Computed values

## Ba3Sr (No. 221)
DFT (r2SCAN) results
volume per atom: 65.0 Å³/atom

## Ti3AlC (Pm-3m)
LAK results
volume per atom: 14.8 Å³/atom

## RbSnSb (R3m)
vdW-DF2 results
volume per atom: 43.5 Å³/atom

## As2OS2 (No. 36)
r2SCAN+D3(BJ) results
volume per atom: 20.2 Å³/atom

## AgCd2AlTe4 (I-42m), -1.5% biaxial strain in the (001) plane
TM results
volume per atom: 31.8 Å³/atom

## Sr2IrSnN2 (Pmmm)
DFT (r2SCAN) results
volume per atom: 19.7 Å³/atom

## In3AlAs4 (R3m), +2.4% uniaxial strain along [11-20]
DFT (PBEsol) results
volume per atom: 27.1 Å³/atom

## Ba2Cu3S5 (No. 65)
DFT (PBEsol) results
volume per atom: 23.0 Å³/atom

## hexagonal hafnium diboride
PBEsol+SOC results
volume per atom: 9.7 Å³/atom
experiment: volume = 9.90 Å³/atom (diffraction)

## AsF6NS2 (No. 12), at 1 GPa
r2SCAN+D3(BJ) results
volume per atom: 14.7 Å³/atom

## Cs3La3S4Te2 (No. 1)
DFT (r2SCAN) results
volume per atom: 37.0 Å³/atom

## gallium oxide (No. 148), at 9 GPa
PET-OMat-S+D3(BJ) (machine-learned potential) results
volume per atom: 9.9 Å³/atom
experiment: Ga2O3 (C2/m) at ambient pressure: volume = 10.44 Å³/atom (273 K, diffraction)

## Cd5S2Se3 (No. 160), -0.5% biaxial strain in the (0001) plane
hybrid DFT (HSE06) results
volume per atom: 27.4 Å³/atom

## CaMg2Sb2 (P-3m1)
DFT (r2SCAN) results
volume per atom: 28.5 Å³/atom
experiment: volume = 28.51 Å³/atom (diffraction)

## AgCNO (No. 11)
rVV10 results
volume per atom: 14.9 Å³/atom
experiment: volume = 14.89 Å³/atom (diffraction)

## InN4ScY2 (No. 99), +1% biaxial strain in the (001) plane
DFT (PBEsol) results
volume per atom: 13.3 Å³/atom

## C3In2N6 (No. 167)
DFT (PBEsol) results
volume per atom: 14.1 Å³/atom

## AgMgSn (No. 194)
SOGGA results
volume per atom: 20.6 Å³/atom

## Hg2B (P-3m1)
OFR2 results
volume per atom: 18.5 Å³/atom

## F5GaIn2 (No. 107)
DFT (LDA) results
volume per atom: 17.5 Å³/atom

## AgAuBi2In2 (No. 22)
optB88-vdW results
volume per atom: 25.7 Å³/atom

## Ga3Ru2Sr (No. 191)
DFT (LDA) results
volume per atom: 17.5 Å³/atom

## O4RhTa (No. 65)
hybrid DFT (HSE06) results
volume per atom: 11.1 Å³/atom

## Ge2HgTe4Zn (No. 12)
DFT (PBEsol) results
volume per atom: 25.1 Å³/atom

## As2CrTi (No. 164)
r2SCAN+rVV10 results
volume per atom: 16.9 Å³/atom

## zinc-blende GaSb (F-43m), at 4.5 GPa
DFT (r2SCAN) results
volume per atom: 26.9 Å³/atom

## NaBeP (P-6m2)
PET-OMAD-S (machine-learned potential) results
volume per atom: 17.1 Å³/atom

## CaO6SW (No. 143)
DFT (PBEsol) results
volume per atom: 13.4 Å³/atom

## GaLiPdZr (No. 216)
WC results
volume per atom: 15.5 Å³/atom

## AlB2N3 (No. 115), +0.5% biaxial strain in the (001) plane
r2SCAN+D3(BJ) results
volume per atom: 7.3 Å³/atom

## BaO3Ta (No. 221)
MACE-MPA-0 (machine-learned potential) results
volume per atom: 14.1 Å³/atom

## AlMo2Nb (No. 40)
PET-MAD-S 1.6 (machine-learned potential) results
volume per atom: 15.9 Å³/atom